First-principles data

Formula & Space group & Case & Method & Remark & Result & observed \\
\hline
PdCs2I2F4 & C2/m & under uniaxial strain of +0.5% in the [010] direction & PBEsol & doubtful & conduction-band effective mass 0.19 m_0 & - \\
GeSi5N8 & Pm & -3% biaxial strain in the (010) plane & rev-vdW-DF2 & - & calculated minimum direct energy gap 3.948 eV & - \\
ordered PbS0.5Se0.5 & R-3m & 4.5 GPa & LAK & - & cell volume per atom 27.5 Å³ per atom & - \\
ordered Pt2Ge0.5Sn0.5 & P-6m2 & - & PBEsol & - & cell volume per atom 16.0 Å³ per atom & - \\
Zn2MgTe3 & Imm2 & +3% equibiaxial strain in (001) & PBE & - & calculated band gap E_g 1.22 eV & - \\
delafossite CuAlO2 & R-3m & - & PBEsol & - & length of lattice vector a 2.851 Å; c-axis length 16.93 Å; ρ 5.124 g/cc; mean NN distance 1.869 Å; min. Al–1NN distance 1.908 Å; distance from Al to its farthest first-shell neighbor 1.908 Å & a = 2.864, c = 16.95 Å (rhombohedral), density 5.104 g/cm³ (rhombohedral, X-ray) \\
Cd4Te3Se & P-43m & +3% biaxial strain in the (111) plane & LDA & - & calculated minimum direct energy gap 0.307 eV & - \\
Ga5InTe6 & - & 2D sheet, isotropic in-plane strain of +1.2% & r2SCAN & - & calculated band gap E_g 1.75 eV & - \\
FeHfGe & P-62m & - & r2SCAN & - & cell volume per atom 14.9 Å³ per atom & - \\
AlPbGeH & P3m1 & - & PBEsol & - & cell volume per atom 18.3 Å³ per atom & - \\
Pb4C3Ge & P-4m2 & - & PBE & doubtful & electronic DOS in a window of about ±0.2 eV centered on the Fermi energy 0.175 states/eV per atom & - \\
AuSn4 & Ccce & -1.2% uniaxial strain along [001] & PET-OMAD-S (machine-learned potential) & - & cell volume per atom 24.7 Å³ per atom & unstrained AuSn4 (Aea2): volume 24.84 Å³/atom (diffraction) \\